Mg2SSe (R-3m, No. 166), P = 2.5 GPa by RS-DDH -> theoretical band gap 3.16 eV
TaNbMn (Imma, No. 74) by HSE06 hybrid DFT -> theoretical band gap 0.00 eV
InGa2Al3N6 (P3m1) by r2SCAN meta-GGA -> theoretical band gap 1.74 eV
BaScAgS2Se (Cmcm, No. 63), P = 1 GPa by HSE06 hybrid DFT -> theoretical band gap 1.95 eV
alpha-cristobalite GeO2 (P41212) by GLLB-SC -> theoretical band gap 6.47 eV [experiment: GeO2 (rutile, P42/mnm): band gap = 4.68 eV (10 K, optical absorption)]
SnSi3Ge4 (P-43m, No. 215) by r2SCAN+SOC -> theoretical band gap 0.41 eV
AlB2N3 (I-4m2, No. 119), P = 3 GPa by GW (G0W0@HSE06) -> theoretical band gap 5.08 eV
SrZrSO6 (P312, No. 149) by DFT (PBEsol) -> theoretical band gap 2.33 eV